Simulation summary

| Crystal | Symmetry | Case | experiment | Theory | Remark | Result |
|---|---|---|---|---|---|---|
| Zn2TiON2 | Cmc21 | - | - | HSE06 | - | calculated bandgap energy 3.37 eV |
| cubic MnPd6Cu | Fm-3m, #225 | - | - | r2SCAN | - | unscreened Drude plasma frequency ħω_p 5.64 eV; minimum unscreened plasma energy over polarizations 5.50 eV; lowest plasmon energy ħω_pl 7.93 eV; −ε1/ε2 at 633 nm 0.51; total solar absorptance of an opaque surface 30 %; VLT (10 nm film) 22 % |
| tetragonal ScTiSb | P4/nmm, #129 | 121Sb Mössbauer parameters | - | r2SCAN | - | δ(Sb) relative to InSb 2.22 mm/s; antimony nuclear quadrupole coupling e²Qq -0.37 mm/s; principal component of the electric field gradient at the antimony site 0.84 ×10²¹ V/m²; asymmetry parameter of the electric field gradient at Sb 0.65 |
| monoclinic Na3Cd2NpS6 | C2/m, #12 | - | - | HSE06 | - | calculated bandgap energy 1.55 eV |
| Sr2MgIr2Ga | Ibam | - | - | r2SCAN | - | calculated energy gap including spin-orbit interaction 0.00 eV |
| rhombohedral Nd2Ir7 | R-3m, #166 | - | - | r2SCAN | - | spectral width of the hyperbolic regime 0.00 eV; average interband ε₂ between 800 and 2500 nm 62 |
| monoclinic La3YS4 | C2/m, #12 | - | - | r2SCAN | - | nearest-neighbour Y–S distance 2.79 Å; nearest-neighbour La–S distance 2.92 Å |
| trigonal CsVMoO6 | P3, #143 | - | - | r2SCAN shifted to the HSE06 gap | - | long-wavelength index of refraction 2.04; high-frequency dielectric constant 4.16; real refractive index (589 nm) 2.11; optical birefringence (λ → ∞) 0.307; Δn(589 nm) 0.358; Abbe number 19 |
| orthorhombic Mg6CuAu5 | Cmmm, #65 | - | - | r2SCAN | - | interband ε2 at 0.5 eV 47; interband ε2 at 0.75 eV 25; interband ε2 at 1 eV 21; interband ε2 at 1.25 eV 26; interband ε2 at 1.5 eV 32; interband ε2 at 2 eV 13 |
| monoclinic Ag3PtI2Cl6 | C2/m, #12 | - | - | r2SCAN+rVV10 | - | ΔEf -0.55 eV/atom |
| LaCo2As2 | I4/mmm | - | - | r2SCAN | - | shear modulus of elasticity 57.3 GPa; Young's modulus (Y) 144 GPa; ν 0.26; mass per unit volume 7.83 g/cm^3; modulus of hydrostatic compression 93.6 GPa; AU 1.8 |
| NbAsSe3 | Pnma | - | - | HSE06 | - | calculated bandgap energy 0.00 eV |
| PtGaO2 | R-3m | - | - | r2SCAN | - | DOS at EF with SOC 0.11 per eV per atom |
| heidornite (Na2Ca3B5O8(SO4)2(OH)2Cl) | - | - | - | r2SCAN | - | mean Bader effective charge QB of O -1.53 e |
| tetragonal Tl2HgSnSe4 | I-42m, #121 | - | band gap 1.26 eV | HSE06 | - | calculated smallest direct gap 1.13 eV; calculated energy gap including spin-orbit interaction 0.91 eV; calculated direct gap Eg,dir with spin-orbit coupling included 0.91 eV |
| BaCd2O3 | Pmmn | - | - | r2SCAN shifted to the HSE06 gap | - | calculated excess of the optical onset over the energy gap 0.81 eV; E_onset (direct absorption, α = 10/μm) 3.66 eV; α_dir(589 nm) 0.00 per μm; ideal solar conversion efficiency of a 0.5 micron thick PV cell without phonon-assisted absorption 7.3 % |
| La3N2Se | Cmcm | - | - | r2SCAN | - | mean Bader effective charge QB of La 1.66 e; mean Bader effective charge QB of N -1.74 e; mean Bader effective charge QB of Se -1.48 e |
| monoclinic PdRhF6 | P21/c, #14 | - | - | r2SCAN | - | K0 51 GPa |
| monoclinic Bi2FeF8 | C2/m, #12 | - | - | r2SCAN+U | - | d ln M/d ln V 0.00; modulus of hydrostatic compression 61.5 GPa |
| tetragonal Nb5Pt4Cu | P4/mmm, #123 | - | - | r2SCAN | - | mean atoms-in-molecules (AIM) basin volume for Nb 13.6 Å^3; mean atoms-in-molecules (AIM) basin volume for Pt 19.0 Å^3; mean atoms-in-molecules (AIM) basin volume for Cu 14.8 Å^3 |
| orthorhombic K2CaCuCl5 | Cmc21, #36 | - | - | r2SCAN+rVV10 | - | mean atoms-in-molecules (AIM) basin volume for K 20.1 Å^3; mean atoms-in-molecules (AIM) basin volume for Ca 13.0 Å^3; mean atoms-in-molecules (AIM) basin volume for Cu 15.4 Å^3; mean atoms-in-molecules (AIM) basin volume for Cl 31.5 Å^3 |
| monoclinic NbOI2Cl | C2, #5 | - | - | r2SCAN+rVV10 shifted to the HSE06 gap | - | long-wavelength index of refraction 2.55; high-frequency dielectric constant 6.48; real refractive index (589 nm) 3.20; optical birefringence (λ → ∞) 0.225; Δn(589 nm) 0.544; E_onset (direct absorption, α = 1/μm) 2.01 eV |
| Pb2InI5 | I4/mcm | - | - | r2SCAN+rVV10 | - | principal component of the electric field gradient at the lead site 13.6 ×10²¹ V/m²; asymmetry parameter of the electric field gradient at Pb 0.50; principal component of the electric field gradient at the indium site 0.24 ×10²¹ V/m²; asymmetry parameter of the electric field gradient at In 0.00; absolute value of the nuclear quadrupole coupling constant of indium 4.40 MHz; highest nuclear quadrupole resonance frequency of indium 0.733 MHz |
| monoclinic NbMo5 | C2/m, #12 | - | - | r2SCAN | - | ΔEf -0.06 eV/atom |
| Sr3Au4Sn2 | C2/m | - | - | r2SCAN | - | 11 component of the elastic stiffness tensor in Voigt notation 78.1 GPa; 12 component of the elastic stiffness tensor in Voigt notation 52.0 GPa; 13 component of the elastic stiffness tensor in Voigt notation 37.4 GPa; 22 component of the elastic stiffness tensor in Voigt notation 106 GPa; 23 component of the elastic stiffness tensor in Voigt notation 42.8 GPa; 33 component of the elastic stiffness tensor in Voigt notation 82.1 GPa |
| TiTa2C3 | Immm | - | - | r2SCAN | metallic, and in good metals electrons carry most of the heat | electron thermal conductivity ke at 300 K (WF law) 44 W/mK; ratio of bulk to shear moduli (K/G) 1.37; speed of longitudinal sound waves 7.38 km s⁻¹; transverse sound velocity 4.49 km s⁻¹; mean sound speed 4.96 km s⁻¹; Debye temp. 668 K; minimal lattice thermal conductivity (k_min) 1.9 W/mK |
| ScHf2P | Cmcm | - | - | r2SCAN | - | average volume per atom 19.6 Å3/atom |
| rhombohedral LiPd2S3 | R-3m, #166 | - | - | r2SCAN+rVV10 shifted to the HSE06 gap | - | long-wavelength index of refraction 3.37; high-frequency dielectric constant 11.4; real refractive index (589 nm) 4.42; optical birefringence (λ → ∞) 0.475; Δn(589 nm) 1.508; E_onset (direct absorption, α = 1/μm) 1.21 eV |
| tetragonal TiPd2Bi | P4/mmm, #123 | - | - | r2SCAN | - | Drude plasma frequency 4.84 eV; rms electron group velocity at EF 5.43 ×10⁵ m/s; ρ0λ product 13.2 ×10⁻¹⁶ Ω m²; smallest principal plasma frequency 3.84 eV; maximum plasma frequency 5.27 eV; figure of merit ρλ along the optimal transport axis 12.3 ×10⁻¹⁶ Ω m² |
| triclinic Cu3NiF6 | P-1, #2 | - | - | r2SCAN+U | - | net magnetization 0.00 μB/atom |
| triclinic Ni3(AsO4)2 | P-1, #2 | - | - | r2SCAN+U | - | mean atoms-in-molecules (AIM) basin volume for Ni 9.2 Å^3; mean atoms-in-molecules (AIM) basin volume for As 7.4 Å^3; mean atoms-in-molecules (AIM) basin volume for O 12.2 Å^3 |
| hexagonal MgNi | P63/mmc, #194 | - | - | r2SCAN | - | calculated bandgap energy 0.00 eV |